Computed values

| Formula | Space group | Case | expt. | Theory | Result |
|---|---|---|---|---|---|
| intermetallic Ti3Sn | Pm-3m | ε_biax = -1.2% in the (110) plane | - | PBEsol+DMFT | long-time d-shell moment in the paramagnet (maximum over sites) 0.363 μ_B; instantaneous d-shell moment (maximum over sites) 1.699 μ_B; quasiparticle mass renormalisation 1.335 |
| fergusonite gadolinium niobate | - | uniaxial [010] strain of +1% | - | PBEsol | magnetic moment per atom 1.17 μB per atom |
| intermetallic Fe5CoGa2 | Pbam | uniaxial [100] strain of -1% | - | PBEsol | magnetic moment per atom 1.63 μB per atom |
| Sc4Sb2Se9 | Cm | - | - | PET-OMAD-S+D3(BJ) (machine-learned potential) | lowest optical phonon frequency at Γ (imaginary shown as negative) 58.72 cm⁻¹ |
| As1 P1 Sb2 Si2 Zn2 | C2 | (001)-plane biaxial strain: +4.5%, cell clamped out of plane | - | HSE06 | average distance from each atom to its closest neighbor 2.469 Å; distance from silicon to the closest atom in its first coordination shell 2.357 Å; maximum distance from Si to its first-shell neighbors 2.634 Å |
| Mg3P2O8 | Cmce | -2% biaxial strain in the (001) plane | unstrained Mg3P2O8 (P21/c): volume 12.24 Å³/atom (296 K, diffraction) | PBEsol | average volume per atom 9.6 Å^3/atom |
| ScNbO4 (scandium niobate) | Cmmm | uniaxial [100] strain of +1.6% | - | LDA | average volume per atom 11.6 Å^3/atom |
| SnBr2 (tin(II) bromide) | Pnma | uniaxial [001] strain of +1.5% | unstrained SnBr2 (Pnma): band gap 3.4 eV | DD-r2SCANH | computed VBM–CBM gap 3.59 eV |
| As2 Ba1 Ge1 O8 | C2/m | ε_biax = +0.8% in the (001) plane | - | HSE12 | computed smallest valence-to-conduction band gap at the same k-point 5.564 eV; median optical excitation energy 12.82 eV |
| Ta2Nb3Ag | Cmmm | - | - | MACE-MPA-0 (machine-learned potential) | average volume per atom 18.1 Å^3/atom |
| Al1 Ga2 P1 Te3 | Cm | with the lattice vectors of Ga2AlPSe3 | - | PBEsol | density of states within about 0.2 eV of the Fermi energy 0.083 states/eV per atom |
| RbBiH6 | Pmmm | at 2.5 GPa | - | rVV10 | average volume per atom 14.5 Å^3/atom |